Simulation summary

Rb$_2$KAlF$_6$ (P-3m1, #164) was studied in SevenNet-l3i5 (machine-learned potential), where its shear modulus (Hill average) equals 8.55 GPa, its Young's modulus (Hill average) equals 20.48 GPa, its elastic constant C11 equals 21.83 GPa, its elastic constant C12 equals 5.33 GPa, its elastic constant C13 equals 0.50 GPa and its elastic constant C33 equals 49.37 GPa.
ZnHg2Te3 (I212121) was studied in HSE12, where its calculated band gap equals 0.00 eV.
Within r²SCAN+rVV10, silicon disulfide (P2$_1$/c, #14) is found to have a volume of 22.9 Å³/atom. When SiS2 (I-42d) is measured, the volume is 21.34 Å³/atom (diffraction).
ZrNb$_2$Mo (Cmmm, #65) was studied in DFT (PBEsol), where its calculated band gap equals 0.00 eV.
Within MACE-MPA-0 (machine-learned potential), ordered In$_{0.6}$Ga$_{0.4}$P$_{0.4}$Sb$_{0.6}$ (C2, #5) is found to have a volume of 29.3 Å³/atom.
Within PET-OMAD-S (machine-learned potential), Y$_3$SnSb$_4$ (Pm-3m, #221) is found to have a bulk modulus of 57 GPa.
Within MS-PBEl, MgHgSe2 (P3m1) is found to have a calculated smallest direct gap of 0.302 eV.
Within r2SCAN meta-GGA, MgScIrPt (F-43m, #216) is found to have a calculated band gap of 0.00 eV.
Within MACE-MPA-0 (machine-learned potential), ordered Sb$_{1.5}$As$_{2.5}$Ga (R3m, #160) is found to have an energy of formation of 0.01 eV/atom.
Within r2SCAN meta-GGA, ordered Sn$_{2.5}$Ge$_{0.5}$Si$_2$C (Cm, #8) is found to have an energy of formation of 0.35 eV/atom.
LiBeAs (P4/nmm, #129) was studied in WC, where its calculated band gap equals 0.97 eV.
Within SCAN+rVV10, Cu2CdSiTe4 (I-42m) (on the lattice of Cu2ZnSiTe4) is found to have a calculated smallest direct gap of 0.865 eV.
Within BEEF-vdW, Rb2MgO2 (Ibam) (remark: without LO-TO splitting) is found to have a top optical phonon of 506 cm-1.
Within rVV10, ReTiMo2Te8 (Pmm2) is found to have a lowest optical phonon at the zone centre (negative if imaginary) of 22.72 cm⁻¹.
PdCuSi$_2$ (P4/mmm, #123) was studied in optB88-vdW, where its calculated band gap equals 0.00 eV.
Within DFT (PBEsol), CaPb$_2$WO$_6$ (C2/m, #12) is found to have a mean electronic relative permittivity of 6.459 and a long-wavelength refractive index (mean over directions) of 2.542.